Computed values

Calculations on AlSiO₃ [P3̄1m] (+1% equibiaxial strain in (0001)) with HSE06 yield an average volume per atom of 10.9 Å3/atom. With PET-MAD-S 1.6 (machine-learned potential), we obtain for ordered Mg₀.₅Zn₀.₅Se [Cm] an average volume per atom of 24.6 Å3/atom. Calculations on InCd₂LiSe₄ [I4̄2m] (-3% equibiaxial strain in (001)) with PET-OMat-S (machine-learned potential) yield an average volume per atom of 27.8 Å3/atom. With PET-OMat-S (machine-learned potential), we obtain for Pb2RuTaO6 [P4/mmm] (-2% biaxial strain in the (110) plane) an average volume per atom of 12.9 Å3/atom. With r2SCAN, we obtain for ordered Mg₀.₂₅Cd₀.₇₅Te [R3m] an average volume per atom of 34.9 Å3/atom. With r2SCAN, we obtain for Ti₆C₃S₂ [C2/m] (-2% equibiaxial strain in (100)) an average volume per atom of 12.9 Å3/atom. With MACE-MPA-0 (machine-learned potential), we obtain for K2NiF4-type Ca2SiO4 [I4/mmm] an average volume per atom of 10.9 Å3/atom. In the lab, Ca2SiO4 (P21/c) shows a volume of 12.24 Å³/atom (diffraction). Calculations on AlI₂Br [C2/m] with HSE06+D3 yield an average volume per atom of 44.8 Å3/atom. Calculations on HfAu₂Se₃ [C2/m] with r2SCAN yield an average volume per atom of 24.0 Å3/atom. Calculations on CoFe₄Hf [F4̄3m] with PBEsol yield an average volume per atom of 12.3 Å3/atom. With MACE-MPA-0 (machine-learned potential), we obtain for CoIr₉Ru₂ [P4/mmm] (under an applied pressure of 3 GPa) an average volume per atom of 14.0 Å3/atom. Calculations on ZnIn₂Se₄ (zinc indium selenide) [R3m] (+3% equibiaxial strain in (0001)) with SevenNet-0+D3(BJ) (machine-learned potential) yield an average volume per atom of 27.3 Å3/atom. Measurements on unstrained ZnIn2Se4 (I-4) find a volume of 26.60 Å³/atom (diffraction). With r2SCAN, we obtain for ordered Zr₁.₅Ti₁.₅CN₂ [Pmm2] (+1.2% [010] uniaxial strain) an average volume per atom of 11.2 Å3/atom. Calculations on Be₅Hg₂S₇ [I4̄m2] with SevenNet-0 (machine-learned potential) yield an average volume per atom of 17.4 Å3/atom. With r2SCAN, we obtain for LaRb₂SbTe₃S [Pm] an average volume per atom of 37.7 Å3/atom. With r2SCAN, we obtain for A15 AuTa₃ [Pm3̄n] (-3% equibiaxial strain in (111)) an average volume per atom of 17.4 Å3/atom. Measurements on unstrained AuTa3 (Pm-3n) find a volume of 17.78 Å³/atom (diffraction). Calculations on Al₆N₅As [R3] (+1% equibiaxial strain in (0001)) with r2SCAN yield an average volume per atom of 12.1 Å3/atom. With r2SCAN, we obtain for Pb2ZnHgTe4 [P2/m] (at 4.5 GPa) an average volume per atom of 27.9 Å3/atom. With HSE06, we obtain for GaRu₂Mn [R3̄m] an average volume per atom of 13.4 Å3/atom. With PBEsol, we obtain for Ag₃NiBa₂Si₂ [P3m1] (under an applied pressure of 2 GPa) an average volume per atom of 22.3 Å3/atom. Calculations on NaSrSb [P63/mmc] (+1% uniaxial strain along [1-100]) with AM05 yield an average volume per atom of 31.4 Å3/atom. Calculations on Cu2ZnSiTe3S [Pc] with PET-MAD-S 1.6+D3(BJ) (machine-learned potential) yield an average volume per atom of 23.8 Å3/atom. Calculations on BiLa₃Se₂ [P3̄m1] (+1.5% equibiaxial strain in (0001)) with PBEsol yield an average volume per atom of 30.1 Å3/atom. Calculations on GdCoGe3 [I4mm] with SevenNet-l3i5 (machine-learned potential) yield an average volume per atom of 18.2 Å3/atom. With AM05, we obtain for Cs2Na2HfS4 [C222] an average volume per atom of 34.6 Å3/atom. With LDA, we obtain for Al5SiS4 [I4/m] (at 4 GPa) an average volume per atom of 15.9 Å3/atom. With MACE-MPA-0 (machine-learned potential), we obtain for ordered Sc₃Zr₀.₅Ti₀.₅O [Cm] an average volume per atom of 18.6 Å3/atom. Calculations on InAl5SbAs5 [Pmm2] with HSE06 yield an average volume per atom of 24.7 Å3/atom. With HSE06+D3(BJ), we obtain for C₂F₆Hg₂O₆S₂ [P1̄] (under an applied pressure of 6 GPa) an average volume per atom of 12.1 Å3/atom. In the lab, C2F6Hg2O6S2 (P-1) at ambient pressure shows a volume of 15.53 Å³/atom (diffraction). With PET-OMat-S (machine-learned potential), we obtain for Rh₃NiTa₁₂ [Fm3̄] an average volume per atom of 17.0 Å3/atom. With PBEsol, we obtain for ordered Sn₀.₄Ge₀.₆S₀.₂Te₀.₈ [C2/m] an average volume per atom of 26.3 Å3/atom. Calculations on PtNbTaS₆ [Cm] with r2SCAN+D3(BJ) yield an average volume per atom of 20.1 Å3/atom.